PBEsol gives PaPt5Si (P4/mmm) a formation energy per atom of -0.88 eV/atom.
r2SCAN+rVV10 gives Y2NI2 (P-3m1) a formation energy per atom of -1.63 eV/atom.
r2SCAN+rVV10 gives Lu(SeO3)F (P21/c) a formation energy per atom of -2.60 eV/atom.
r2SCAN gives Al3Ge5Si2As2 (P3m1) a formation energy per atom of -0.16 eV/atom.
PBEsol gives Zr2Mo12P7 (P-6) a formation energy per atom of -0.50 eV/atom.
r2SCAN+D4 gives Bi2Po2Te (P-3m1) a formation energy per atom of -0.21 eV/atom.
PBE gives ZrAl2 (Fd-3m) a formation energy per atom of -0.54 eV/atom. Measurements on ZrAl2 (C14 Laves, MgZn2 type (hP12), P63/mmc) find a formation enthalpy of -168.9 kJ/mol (298 K, solution calorimetry in liquid Al).
r2SCAN+rVV10 predicts that TaNb4Sb2Te2 (Cm) has a formation energy per atom of -0.39 eV/atom.
r2SCAN predicts that NaAgSc2S4 (R-3m) has a formation energy per atom of -1.71 eV/atom.
r2SCAN predicts that KPtPb2Bi (Cmcm) (no spin) has a formation energy per atom of -0.30 eV/atom.
r2SCAN+rVV10 gives BaPdBi2 (Cmcm) a formation energy per atom of -0.76 eV/atom.
r2SCAN gives LaPb (P4/mmm) (no spin) a formation energy per atom of -0.73 eV/atom.
r2SCAN+rVV10 gives Cs2MgH4 (I4/mmm) a formation energy per atom of -0.36 eV/atom.
HSE06 gives Al4P2S3 (Cmc21) a formation energy per atom of -0.98 eV/atom.
r2SCAN+rVV10 predicts that Zr5NiAl2 (I4/mcm) has a formation energy per atom of -0.34 eV/atom.
r2SCAN predicts that TlCaCl3 (Pnma) has a formation energy per atom of -2.14 eV/atom.
r2SCAN+rVV10 gives Na2HgSnS4 (I-4) a formation energy per atom of -0.79 eV/atom.
r2SCAN gives Ba2NiSe (Cmcm) a formation energy per atom of -1.10 eV/atom.
r2SCAN+U predicts that hexagonal WO3 (P6/mmm) has a formation energy per atom of -2.16 eV/atom. Experiment gives WO3 (yellow, P21/c) a formation enthalpy of -840 kJ/mol (298 K).
r2SCAN gives Sm2SiO4Te (P21/c) a formation energy per atom of -3.17 eV/atom.
r2SCAN gives SrTl2Pb (P4/mmm) a formation energy per atom of -0.35 eV/atom.
r2SCAN predicts that YGe3 (Cmcm) has a formation energy per atom of -0.47 eV/atom.
r2SCAN predicts that MgAgP (F-43m) has a formation energy per atom of -0.41 eV/atom.
PBEsol gives BaCo2In6Ga3 (P6/mmm) a formation energy per atom of -0.30 eV/atom.